| compound | symmetry | case | functional | remark | result | experiment |
|---|---|---|---|---|---|---|
| orthorhombic ordered GaSb₀.₅As₀.₅ | Pna2₁ | (320) surface | r2SCAN+rVV10 | - | surface energy 0.7 J/m² | - |
| monoclinic GeSeS₃ | C2 | - | r2SCAN+rVV10 | - | volume 25 Å³ per atom | - |
| triclinic Cu₃VO₆ | P1̄ | - | DFT (r2SCAN) | - | lead of parallel spins over the best other order -33 meV per magnetic atom | - |
| Sc2VTe5 | C2 | - | r2SCAN+rVV10 | without spin-orbit coupling | computed band gap 0.2 eV | - |
| tetragonal Fe₃Co₂Si₂ | P4̄m2 | - | DFT (r2SCAN) | - | bulk modulus 193 GPa | - |
| monoclinic RbN | C2/m | - | DFT (r2SCAN) | - | density 2.21 g/cm³; energy above competing phases 13 meV/atom; cohesive energy 2.90 eV/atom; states at Fermi level 0.52 per eV per atom | - |
| monoclinic BiGaO₃ | Cm | (021) surface | DFT (r2SCAN) | - | surface energy 0.9 J/m² | - |
| Tc2SBr2Cl4 | C2/m | (10-1) surface | r2SCAN+rVV10 | - | work function 6.5 eV | - |
| rhombohedral Ca₄Ga₅As | R3̄m | - | DFT (r2SCAN) | - | net moment 0.0 μB per atom | - |
| Heusler Co₂FeGa | - | - | DFT (r2SCAN) | - | energy of formation -0.3 eV per atom | formation enthalpy -103 kJ/mol (give or take 0.027, at 298 K, by direct synthesis calorimetry) |
| hexagonal HfNbMn₃Ga | P6₃mc | (112̄0) surface | DFT (r2SCAN) | - | work function 4.0 eV | - |
| triclinic Mn₄Al₁₁ | P1̄ | - | DFT (r2SCAN) | - | shear modulus 79 GPa; Young's modulus 185 GPa | - |
| triclinic Ni₂WO₆ | P1̄ | - | r2SCAN+U | - | net moment 0.0 μB per atom | - |
| orthorhombic Zr₃PtB₃ | Cmmm | - | DFT (r2SCAN) | - | density 8.79 g/cm³; energy above competing phases 67 meV/atom; cohesive energy 6.87 eV/atom; states at Fermi level 0.30 per eV per atom | - |
| MgMn3Ni4 | Im-3m | - | DFT (r2SCAN) | - | largest atomic moment 3.74 μB; magnetisation 1.68 T; size of the spin polarisation at Fermi level 1 %; lead of parallel spins over the best other order 102 meV per magnetic atom | - |
| triclinic Co₂ClF₃ | P1̄ | - | r2SCAN+U+rVV10 | - | volume 14 Å³ per atom | - |
| cubic HfVPd₆ | Fm3̄m | - | DFT (r2SCAN) | - | energy of formation -0.6 eV per atom | - |
| monoclinic Fe₂Ni₂Ir | C2/m | - | DFT (r2SCAN) | - | density 11.63 g/cm³; energy above competing phases 63 meV/atom; cohesive energy 5.25 eV/atom; states at Fermi level 0.65 per eV per atom | - |
| cubic HfOs | Pm3̄m | (211) surface | DFT (r2SCAN) | - | work function 3.6 eV | - |
| orthorhombic CrSi₃ | Fddd | - | DFT (r2SCAN) | - | volume 13 Å³ per atom | - |
| monoclinic Fe₂Ni₂PdAs₄ | Cm | - | r2SCAN+rVV10 | the magnetic order is undecided | largest atomic moment 2.93 μB; size of the spin polarisation at Fermi level 8 % | - |
| Ru2VSb | Fm-3m | - | DFT (r2SCAN) | - | net moment 0.0 μB per atom | - |
| orthorhombic TcMn₄OsZn₂C | Pmmm | - | r2SCAN with spin-orbit coupling in second variation | - | orbital moment of the most magnetic atom in r2SCAN -0.001 μB | - |
| tetragonal Zn₄P₂S | P4₂/nmc | - | hybrid DFT (HSE06) | - | computed band gap 1.8 eV | - |
| tetragonal CuMgZnInSe₄ | I4̄ | - | r2SCAN+rVV10 | - | density 5.01 g/cm³; energy above competing phases 20 meV/atom; cohesive energy 3.46 eV/atom | - |
| Be2TeSe | P-4m2 | - | r2SCAN+rVV10 | - | volume 20 Å³ per atom | - |
| trigonal AlGeSe | P3̄m1 | - | evGW0 from r2SCAN | - | least direct gap by evGW0 1.88 eV | - |
| orthorhombic VPdSi | Pnma | (210) surface | DFT (r2SCAN) | - | surface energy 1.8 J/m² | - |
| monoclinic ScSbO₄ | P2/c | (111̄) surface | DFT (r2SCAN) | - | ionization potential 7.3 eV | - |
| LaVF7 | P21/c | - | r2SCAN+U+rVV10 | - | density 4.44 g/cm³; energy above competing phases 6 meV/atom | - |
| monoclinic InHf₃N₅ | C2/m | - | DFT (r2SCAN) | - | density 9.91 g/cm³; energy above competing phases 116 meV/atom; cohesive energy 6.41 eV/atom | - |
| monoclinic Ga₂TeSe₂ | Cc | (010) surface | r2SCAN+rVV10 | - | ionization potential 5.0 eV | - |